Crystal & Space group & System & Theory & Remark & Result & measured \\
\hline
LuLi6Se8 & Fm-3m & - & HSE06 & - & theoretical bandgap energy 0.0 eV & - \\
Co2Cu4AgAl & Pmm2 & - & PBEsol & - & average volume per atom 12 Å3/atom & - \\
Sc2SbTe & Pmmn & - & PBEsol & - & bulk elastic modulus 70 GPa & - \\
AlCu$_4$Lu$_5$ & P4/mmm & - & OFR2 & doubtful: it includes the strain energy of another functional's geometry & E$_f$ -0.3 eV atom⁻¹ & - \\
Co$_2$Ta & Fd-3m & -3% strain applied along the [111] axis & SevenNet-l3i5 (machine-learned potential) & - & average volume per atom 13 Å3/atom & unstrained Co2Ta (Fd-3m): volume = 12.59 Å³/atom (diffraction) \\
CsGeBiI$_6$ & P312 & - & HISS & - & bulk elastic modulus 9 GPa & - \\
Sr2SnSb2 & Cmc21 & - & r²SCAN & - & average volume per atom 35 Å3/atom & - \\
Pt$_5$Cr & P4/mmm & - & TM & - & net magnetization 0.2 Bohr magnetons per atom & - \\
Al$_2$GaInBAs$_5$ & Cm & - & B1WC & - & theoretical direct band gap 1.345 eV & - \\
As$_2$SO$_2$ & C2 & biaxial ε$_∥$ = +4.5%, (001) plane & HSE12 & - & theoretical direct band gap 4.200 eV & - \\
φ-In$_2$Ag & - & -1.5% strain applied along the [001] axis & r²SCAN+SOC & doubtful: the k-mesh, or the interpolation on it, may be too coarse & E$_{strain}$ 1.115 meV/atom; σ (uniaxial, tension positive) -0.612 GPa & - \\
P3-VNaS$_2$ & - & -2% strain applied along the [11-20] axis & LDA & not the ground state & net magnetization 0.5 Bohr magnetons per atom & - \\
GaAuSTe & P3m1 & using the InGaSTe cell parameters & r²SCAN+rVV10 & - & density of states within about 0.2 eV of the Fermi energy 0.362 states/eV per atom & - \\
Mg2CuInSe4 & P1 & Cm order with 54% unlike pairs & MACE-MPA-0 (machine-learned potential) & - & average volume per atom 26 Å3/atom & - \\
Ni$_2$Mn & P2$_1$/m & -3% strain applied along the [100] axis & MEAM (force field) & - & E$_{strain}$ 7.436 meV/atom; σ (uniaxial, tension positive) -7.300 GPa & - \\
AgK$_5$O$_2$Se & P4/mmm & +1% strain applied along the [001] axis & HSE06 & - & electron effective mass 0.57 m₀ & - \\
Ru$_3$IrZr$_2$ & R-3m & biaxial ε$_∥$ = +1.5%, (0001) plane & r²SCAN & - & average volume per atom 17 Å3/atom & - \\
HfSc$_2$MgN$_4$ & P2/m & - & PBEsol & - & theoretical bandgap energy 0.0 eV & - \\
MoNb$_2$Te$_6$ & C2/m & biaxial ε$_∥$ = +1%, (100) plane & r²SCAN+D3(BJ) & - & lattice parameter a 17.44 Å; cell length b 3.671 Å; c-axis lattice parameter 8.159 Å; mass density 7.166 g/cm3; mean NN distance 2.725 Å; shortest Nb–neighbor distance in the first coordination shell 2.648 Å & - \\
Cd$_2$Li$_2$PSb & R3m & - & PBEsol & - & theoretical bandgap energy 0.0 eV & - \\
GaScN$_2$ & R-3m & - & GW (G0W0 from HSE06) & - & theoretical bandgap energy 2.7 eV & - \\
CoAl2 & I4/mmm & on the lattice of RuAl2 & PBEsol & - & net magnetization 0.1 Bohr magnetons per atom & - \\
PdMoB$_2$ & Pnma & - & r²SCAN & - & density of states within about 0.4 eV of the Fermi energy 0.247 states/eV per atom & - \\
TiSHBr & R3m & - & HSE06+D3 & - & average volume per atom 16 Å3/atom & - \\
CuNiCo & P3m1 & P = 4 GPa & PBEsol+DMFT & - & max. long-lived d moment (PM state) 0.877 μB; largest equal-time local magnetic moment of any d shell 1.615 μB; quasiparticle mass enhancement factor m*/m$_b$ 2.256 & - \\
β-indium(II) selenide & - & - & GW (G0W0 from r²SCAN) & - & theoretical bandgap energy 1.5 eV & band gap = 1.34 eV (as the energy of the lowest free exciton, at 17 K, by optical absorption, on a single crystal) \\
AlHg$_2$RbTe$_4$ & I222 & - & HSE06 & - & theoretical bandgap energy 2.0 eV & - \\
CuCs$_2$F$_4$ & I4/mmm & - & PBEsol & - & net magnetization 0.1 Bohr magnetons per atom & - \\
C8O4Te2 & Pca21 & - & rVV10 & - & average volume per atom 16 Å3/atom & - \\
Ga$_2$MnV$_3$C$_2$ & P3m1 & - & SCAN & - & net magnetization 0.3 Bohr magnetons per atom & - \\
CdIn4Se7 & C2/c & on the lattice of CdGa4Se7 & PBEsol & - & theoretical bandgap energy 0.4 eV & - \\
PdCo$_2$Fe & P4/mmm & using the FeCo$_2$Ni cell parameters & r²SCAN-L & - & net magnetization 1.6 Bohr magnetons per atom & - \\